Computed values

As measured, Ag2SO4 (Fddd) has a volume of 13.40 Å³/atom (diffraction). orthorhombic Ag2SO4 was studied in SCAN, where its atomic volume equals 13.6 Å³/atom.
Experimentally, SnO2 (P42/mnm) has a highest zone-centre phonon of 777 cm⁻¹ (rutile, single crystal, B2g mode). Within DFT-PBEsol, rutile SnO2 (remark: without LO-TO splitting) is found to have a highest-frequency Γ mode without LO–TO splitting of 733 cm-1.
Measurements on SrCl2 (Fm-3m) find a formation enthalpy of -828.4 kJ/mol (298 K). cubic SrCl2 was studied in DFT-HSE06, where its ΔHf equals -2.67 eV atom⁻¹.
Measurements on V2AlC (P63/mmc) find a bulk modulus of 152 GPa (sound velocities). V2AlC MAX phase (P63/mmc) (at the r2SCAN geometry) was studied in RPA, where its bulk modulus B0 equals 168 GPa.
Experimentally, Ca2Ge (Pnma) has a = 7.734, b = 4.834, c = 9.069 Å (diffraction, on the paper's own axes). Within HSEsol, Ca2Ge (Pnma) is found to have a lattice constant a of 7.606 angstrom, a b-axis length of 4.806 angstrom and a unit cell dimension c of 8.970 angstrom.
Eu3S4 (I-43d) was studied in DFT (LDA), where its magnetization M equals 2.71 μ_B/atom.
PdCrO2 (R-3m) was studied in DFT-PBE, where its ΔHf equals -1.37 eV atom⁻¹.
When OsB2 (Pmmn) is measured, the Young's modulus is 410 GPa (polycrystal, nanoindentation). Within B3LYP, orthorhombic OsB2 (Pmmn) is found to have an orientation-averaged shear modulus G of 171 GPa, an E (polycrystalline average) of 433 GPa, an effective isotropic Poisson ratio of 0.265, a c11 of 562 GPa, a c12 of 155 GPa and a c13 of 118 GPa.